Sr10N4SeS3 (P1), -1% biaxial strain in the (010) plane
functional: HSE06
theoretical E_gap: 1.64 eV

germanium (R-3m, No. 166)
functional: vdW-DF3-opt2
volume: 19.6 Å³ per atom
expt.: Ge (Fd-3m): volume = 22.63 Å³/atom (diffraction)

Mn3Cu3Se8 (R-3m, No. 166), up-up-down magnetic order
functional: WC
maximum site-projected spin moment: 3.042 μ_B
ΔE vs. the calculation with initially parallel spins: 28.80 meV per Mn atom

tantalum(II) oxide (I-4m2, No. 119)
functional: r2SCAN
remark: doubtful
density of states N(E) averaged over approximately EF ± 0.4 eV: 0.610 states/eV per atom